DFT results

HLE17 gives InGaAl4Sb6 in P3m1 a theoretical band gap of 0.33 eV.
HSE06 predicts that monoclinic YBO3 in #11 (same cell size and shape as LaBO3) has a theoretical band gap of 5.80 eV.
PBEsol+SOC gives CrB-type YSi in Cmcm (+1.5% biaxial strain in the (100) plane) a density of states within about 0.2 eV of the Fermi level of 0.572 states/eV per atom and a mean Fermi velocity of 4.138 10⁵ m/s.
PET-MAD-S 1.6 (machine-learned potential) predicts that LiKAl2S4 in I-4 (remark: without LO-TO splitting) has a highest zone-center phonon of 450 cm-1.
PBEsol gives trigonal CrFe2Ir9 in #164 a formation energy of -0.08 eV/atom.
PBEsol on HSE06 bands with spin–orbit coupling gives rhombohedral CdAlPSe in #160 an electron mobility at 300 K (mean over directions) of 830.3 cm²/(V s), an electron mobility at 300 K (in the basal plane) of 758.2 cm²/(V s), an electron mobility at 300 K (along c) of 974.3 cm²/(V s), a hole mobility at 300 K (mean over directions) of 101.7 cm²/(V s), a hole mobility at 300 K (in the basal plane) of 128.4 cm²/(V s) and a hole mobility at 300 K (along c) of 48.21 cm²/(V s).
HSE06 predicts that monoclinic ordered CsLiCdTe0.5Se1.5 in #5 has a formation energy of -1.15 eV/atom.
vdW-DF3-opt2 gives orthorhombic Mg3Y6Cu2Ni in #65 (+0.5% (010) biaxial strain) a density of states within about 0.4 eV of the Fermi level of 0.863 states/eV per atom.
PET-OMAD-S+D3(BJ) (machine-learned potential) gives monoclinic SrTa2O6 in #12 a volume of 14.3 Å³/atom. As measured, SrTa2O6 (Pnma) has a volume of 13.12 Å³/atom (diffraction).
TM gives trigonal V2PdAsS4 in #164 (remark: doubtful: it includes the strain energy of another functional's geometry) a formation energy of -0.71 eV/atom.
PBEsol gives rhombohedral BaAg3Si in #160 a density of states within about 0.2 eV of the Fermi level of 0.350 states/eV per atom.
MACE-MPA-0 (machine-learned potential) predicts that cubic TiNbVW in #216 (remark: without LO-TO splitting) has a highest zone-center phonon of 250 cm-1.